Q: What does r2SCAN give for lithium platinate (Li2PtO3) [C2/m]?
A: The dν/dP of the highest-wavenumber mode is 3.7 cm-1/GPa, the Gruneisen parameter of the highest phonon mode is 0.70, the smallest Gruneisen parameter of phonon modes at 50 cm-1 and above is 0.31 and the volumetric elastic modulus is 115 GPa.

Q: What does r2SCAN give for AlTi2N [P63/mmc]?
A: The dν/dP of the highest-wavenumber mode is 4.3 cm-1/GPa, the Gruneisen parameter of the highest phonon mode is 1.20, the smallest Gruneisen parameter of phonon modes at 50 cm-1 and above is 1.2 and the volumetric elastic modulus is 168 GPa.
Measurements on it find a bulk modulus of 169 GPa (powder, synchrotron X-ray diffraction in a diamond anvil cell to about 50 GPa).

Q: What does r²SCAN+U give for NiBaTeO6 [P312]?
A: The dν/dP of the highest-wavenumber mode is 4.7 cm-1/GPa, the Gruneisen parameter of the highest phonon mode is 0.70, the smallest Gruneisen parameter of phonon modes at 50 cm-1 and above is -0.1 and the volumetric elastic modulus is 103 GPa.

Q: What does r2SCAN give for Mo5As4 [I4/m]?
A: The dν/dP of the highest-wavenumber mode is 3.1 cm-1/GPa, the Gruneisen parameter of the highest phonon mode is 1.52, the smallest Gruneisen parameter of phonon modes at 50 cm-1 and above is 0.1 and the volumetric elastic modulus is 161 GPa.